[DD-r²SCANH] orthorhombic Cs2PdTe2 (Pbam, #55): theoretical largest energy gap near the Fermi level = 2.027 eV, theoretical occupied-unoccupied gap = 2.027 eV
[PBE0] In8As7Sb (P-4m2), neutral As-on-In antisite (next to 3 As and 1 Sb), 32-atom cell: theoretical largest energy gap near the Fermi level = 1.253 eV, theoretical occupied-unoccupied gap = 1.253 eV
[HSE] ZnTa2O6 (P42/mnm), Ir substituting for Zn, 1 in 4: theoretical largest energy gap near the Fermi level = 2.071 eV, theoretical occupied-unoccupied gap = 0.000 eV [measured: undoped ZnTa2O6 (Pbcn): band gap 4.36 eV]
[HSE] Pd2GeO6, nitrogen on the oxygen site (next to 2 Ge and 1 Pd) in a sheet, site fraction 1/30: theoretical largest energy gap near the Fermi level = 3.051 eV, theoretical occupied-unoccupied gap = 3.051 eV, net spin magnetisation per cell = 1 μB, highest spin magnetic moment among all atomic sites = 0.693 μB
[sX-LDA] Cd3ZnS2Se2 (Amm2): theoretical largest energy gap near the Fermi level = 0.764 eV, theoretical occupied-unoccupied gap = 0.764 eV
[B3LYP] rhombohedral Mg3In2O6 (R3m, #160), zinc on the indium site (5-fold site), site fraction 1/6: theoretical largest energy gap near the Fermi level = 1.751 eV, theoretical occupied-unoccupied gap = 1.750 eV, net spin magnetisation per cell = 1 μB, highest spin magnetic moment among all atomic sites = 0.699 μB
[HSE06+D3(BJ)] trigonal Sr2TeI2 (P-3m1, #164), chlorine on the tellurium site, site fraction 1/7: theoretical largest energy gap near the Fermi level = 3.581 eV, theoretical occupied-unoccupied gap = 0.000 eV
[HSE] triclinic Cd3STe2 (P1, #1): theoretical largest energy gap near the Fermi level = 1.017 eV, theoretical occupied-unoccupied gap = 1.017 eV
[HISS] ordered InSe0.5S0.5, neutral selenium vacancy in a sheet, cell size N_atoms = 32: theoretical largest energy gap near the Fermi level = 1.814 eV, theoretical occupied-unoccupied gap = 1.814 eV
[RS-DDH] CdZn3S3Se (Amm2), neutral S vacancy (next to 1 Cd and 3 Zn), 32-atom cell: theoretical largest energy gap near the Fermi level = 2.662 eV, theoretical occupied-unoccupied gap = 2.662 eV
[DSH] orthorhombic MgZn2O3 (Amm2, #38), copper on the zinc site (site 3 of 4), site fraction 1/8 (remark: doubtful: the k-points may have missed a band edge, or a crossing of bands): theoretical largest energy gap near the Fermi level = 4.523 eV, theoretical occupied-unoccupied gap = 4.523 eV [measured: MgZn2O3 (alloy, P63mc): band gap 3.99 eV (film, optical transmission)]
[r²SCAN] trigonal SrSn2Te3 (P-3m1, #164), neutral tin vacancy, cell size N_atoms = 24: theoretical largest energy gap near the Fermi level = 1.216 eV, theoretical occupied-unoccupied gap = 0.079 eV